DFT results

When Sn2Si7C (P1) is calculated with DFT-r2SCAN, the ΔH_f is 0.26 eV/atom.
We ran DFT-r2SCAN on Nb2O5 (Pmmn) and found that its ΔH_f is -2.88 eV/atom. Experiment gives Nb2O5 (phase not stated) a formation enthalpy of -1905 kJ/mol, or -2.821 eV/atom (298 K).
We ran DFT (LDA) on SbNbF8 (C2/m) (remark: doubtful: it includes the strain energy of another functional's geometry) and found that its ΔH_f is -2.73 eV/atom.
We ran DFT-r2SCAN on AuInCr4Se8 (F-43m) (remark: doubtful: it includes the strain energy of another functional's geometry) and found that its ΔH_f is -0.73 eV/atom.
We ran DFT-PBE on Ru2CoNiAl4 (R-3m) and found that its ΔH_f is -0.68 eV/atom.
When W2Mo2SeTe7 (Pm) is calculated with DFT (LDA) (remark: doubtful: it includes the strain energy of another functional's geometry), the ΔH_f is -0.23 eV/atom.
We ran DFT-PBE on BaFeRhSi9 (C2/c) and found that its ΔH_f is -0.29 eV/atom.
When NiSb (F-43m) is calculated with DFT (LDA), the ΔH_f is 0.22 eV/atom. As measured, NiSb (P63/mmc) has a formation enthalpy of -20 kcal/mol (298 K).
We ran PBE+U on Na3Li2FeF8 (R-3m) and found that its ΔH_f is -2.94 eV/atom.
When Ta2WC3 (C2/m) is calculated with DFT (LDA) (remark: doubtful: it includes the strain energy of another functional's geometry), the ΔH_f is -0.38 eV/atom.
When ordered AgCl0.5Br0.5 (P4/mmm) is calculated with PET-OMAD-S (machine-learned potential), the ΔH_f is -0.23 eV/atom.
When SiO2 (P6_322) is calculated with DFT-PBEsol, the ΔH_f is -2.76 eV/atom. As measured, SiO2 (phase not stated) has a formation enthalpy of -911 kJ/mol, or -3.15 eV/atom (298 K, crystalline).
We ran optB88-vdW on Mg2LiIr3In2 (P-4m2) (remark: doubtful: it includes the strain energy of another functional's geometry) and found that its ΔH_f is -0.36 eV/atom.
We ran DFT-r2SCAN on a two-dimensional structure of TaWTe4 (remark: doubtful: it includes the strain energy of another functional's geometry) and found that its ΔH_f is -0.21 eV/atom.
When Zn2PBr (P3m1) is calculated with PBE+D3(BJ), the ΔH_f is -0.40 eV/atom.
When MoO2 (Fd-3m) is calculated with r²SCAN+D3(BJ), the ΔH_f is -1.69 eV/atom. In experiments on MoO2 (P21/c), the formation enthalpy is -2.035 eV/atom (298 K).
We ran SevenNet-0 (machine-learned potential) on Ba3NbTi2O9 (P4/mmm) and found that its ΔH_f is -3.03 eV/atom.
We ran RPBE on rutile NbO2 (remark: doubtful: it includes the strain energy of another functional's geometry) and found that its ΔH_f is -2.34 eV/atom. In experiments on it, the formation enthalpy is -2.75 eV/atom (rutile type).
We ran MACE-MPA-0 (machine-learned potential) on InGa3Al2As6 (Cm) and found that its ΔH_f is -0.36 eV/atom.
We ran DFT-r2SCAN on WReS4 (P2_1/m) (remark: doubtful: it includes the strain energy of another functional's geometry) and found that its ΔH_f is -0.63 eV/atom.
When Bi2Sc4SeTe8 (Cm) is calculated with PBE+D3(BJ), the ΔH_f is -0.88 eV/atom.
When CuPdOSe (Cm) is calculated with DFT (LDA), the ΔH_f is -0.31 eV/atom.
We ran BLYP on HfOHCl (Pmm2) and found that its ΔH_f is -1.22 eV/atom.
We ran DFT-r2SCAN on In2GaAlO6 (P-6m2) and found that its ΔH_f is -2.26 eV/atom.
We ran PET-OMat-S (machine-learned potential) on InGaAlSb3 (Pmm2) and found that its ΔH_f is -0.12 eV/atom.
We ran optB86b-vdW on Na4VSiF12 (R-3m) (remark: doubtful: it includes the strain energy of another functional's geometry) and found that its ΔH_f is -3.03 eV/atom.
We ran PBE+U on GdNi9Sn2 (P4/mbm) and found that its ΔH_f is -0.23 eV/atom.
When Ba2LaNbO6 (Fm-3m) is calculated with DFT (LDA), the ΔH_f is -3.37 eV/atom.
When ordered Ga0.5Al0.5As (Cm) (ordered variant in Cm) is calculated with DFT-PBEsol (remark: doubtful: it includes the strain energy of another functional's geometry), the ΔH_f is -0.36 eV/atom.
We ran DFT-r2SCAN on ScInGa2O6 (R3) and found that its ΔH_f is -2.45 eV/atom.
When TiCu (R-3m) is calculated with DFT-PBE, the ΔH_f is 0.10 eV/atom. Experiment gives TiCu (P4/nmm) a formation enthalpy of -22.2 kJ/mol (powder, calorimetry).
When Pt7Au (Fm-3m) is calculated with DFT-PBE (remark: doubtful: it includes the strain energy of another functional's geometry), the ΔH_f is 0.05 eV/atom.